Computed values

HSE06 hybrid DFT predicts that Cu2ScSe2Te2Y (P3m1, No. 156) has a formation enthalpy of -1.25 eV atom⁻¹.
r2SCAN meta-GGA gives HfN2TeTh (I-4m2, No. 119) a total magnetic moment per atom of 0.00 Bohr magnetons per atom.
PBEsol against the same mixture relaxed again predicts that Ca4Hf3N10Ta2 (C2/m, No. 12) (compare: mixture) has an energy above the competing phase assemblage at the GGA-PBEsol level of 31 meV per atom.
r2SCAN meta-GGA predicts that In31CmO48 (R-3, No. 148) has a formation enthalpy of -1.89 eV atom⁻¹.
r²SCAN+rVV10 predicts that Bi2Pt2RhSn (P-3m1, No. 164) has a bulk modulus K of 132 GPa.
r2SCAN meta-GGA predicts that A15 GeMo3 (Pm-3n, No. 223) has a cell volume per atom of 15.0 Å^3/atom.
In the lab, Cu2SiTe4Zn (I-42m) shows a band gap of 1.47 eV (stannite, 300 K, direct) and a density of 5.77 g/cm³ (stannite, 300 K, X-ray). HSEsol predicts that stannite-type Cu2SiTe4Zn has a calculated smallest valence-to-conduction band separation at the same k-point of 1.18 eV, a calculated density of 5.84 g/cm3 and an E_hull (compound itself excluded from the hull) of -8 meV per atom.
r2SCAN meta-GGA predicts that a (11-20) slab of RbSeTeY (R3m, No. 160) has a surface formation energy of 0.50 J/m².
r2SCAN meta-GGA predicts that Cu2TiAl (Fm-3m) has a calculated density of 6.27 g/cm3, an E_hull (compound itself excluded from the hull) of -21 meV per atom, a crystal binding energy relative to isolated atoms of 4.35 eV atom⁻¹ and a N(EF) of 0.40 per eV per atom.
r2SCAN meta-GGA gives a (101) slab of ordered Ga0.5Al0.5N (P-4m2, No. 115) (remark: may be polar) a surface formation energy of 2.44 J/m².
HSE06 hybrid DFT predicts that Al5La5NO23Sc4SiY (C2, No. 5) has a cell volume per atom of 12.6 Å^3/atom.
r2SCAN meta-GGA gives interstitial H in Nd6Mg20In3 (R-3m) (remark: 4f moments left out) a binding energy Eb of one inserted H atom of 0.93 eV, a ΔV on adding one H atom of 1.3 Å3 and a change in total magnetization of the cell upon insertion of one H atom of 0.91 Bohr magnetons.
r2SCAN meta-GGA predicts that As7Be8GaGdNa7O32 (C2, No. 5) has a bulk modulus K of 66 GPa.
r²SCAN+rVV10 predicts that Ba2H4Si (Imm2, No. 44) has a total magnetic moment per atom of 0.00 Bohr magnetons per atom.
DFT (PBEsol) gives Hf3O12Tl4 (P-1, No. 2) a formation enthalpy of -2.00 eV atom⁻¹.
r2SCAN meta-GGA predicts that Si2TcW7 (P4/mmm, No. 123) has a bulk modulus K of 296 GPa.
r²SCAN+rVV10 gives CsCuO3Sn (C2/c, No. 15) a total magnetic moment per atom of 0.00 Bohr magnetons per atom.
r2SCAN meta-GGA gives C7V12 (R3m, No. 160) (spin-restricted) a formation enthalpy of -0.55 eV atom⁻¹.
HSE06+D3 predicts that Cd2S4Ti (I-42m, No. 121) has a total magnetic moment per atom of 0.00 Bohr magnetons per atom.
r2SCAN meta-GGA gives N3O2RbZr4 (R3m, No. 160) a bulk modulus K of 175 GPa.
HSE06 hybrid DFT predicts that In2O5Ti (Pnma, No. 62) has a cell volume per atom of 11.8 Å^3/atom.
r2SCAN meta-GGA gives a (001) slab of CuO10V4 (C2/m, No. 12) a surface formation energy of 0.25 J/m².
r2SCAN meta-GGA predicts that Ge2Pt3 (Pnma, No. 62) has a modulus of rigidity of 56 GPa and a Young's modulus of 153 GPa.
r2SCAN meta-GGA gives SrCuZnGaS4 (Cc) a total magnetic moment per atom of 0.00 Bohr magnetons per atom.
r2SCAN meta-GGA gives DyOF (F-43m) a formation enthalpy of -4.21 eV atom⁻¹.
r2SCAN meta-GGA predicts that Tb2Ge2O7 (P41212) has a calculated density of 6.57 g/cm3 and an E_hull (compound itself excluded from the hull) of -41 meV per atom.
In the lab, AgCl (Fm-3m) shows a volume of 21.33 Å³/atom (diffraction). rev-vdW-DF2 predicts that rocksalt AgCl (Fm-3m, No. 225) has a cell volume per atom of 21.2 Å^3/atom.
r²SCAN+rVV10 gives AsCu12S16Sb3 (Amm2, No. 38) a calculated density of 4.73 g/cm3, an E_hull (compound itself excluded from the hull) of 20 meV per atom, a crystal binding energy relative to isolated atoms of 3.75 eV atom⁻¹ and a N(EF) of 0.09 per eV per atom.
r2SCAN meta-GGA predicts that CdH2O6V2 (Pnma, No. 62) has a formation enthalpy of -1.95 eV atom⁻¹.
r2SCAN meta-GGA predicts that Cu5Sn4 (C2) has a bulk modulus K of 95 GPa.
r²SCAN+rVV10 gives Na2ScTe4Y (P-3m1, No. 164) a calculated density of 4.78 g/cm3 and a crystal binding energy relative to isolated atoms of 4.08 eV atom⁻¹.
r2SCAN meta-GGA gives Ag7F48Mn7ScSm (P1, No. 1) a formation enthalpy of -2.41 eV atom⁻¹.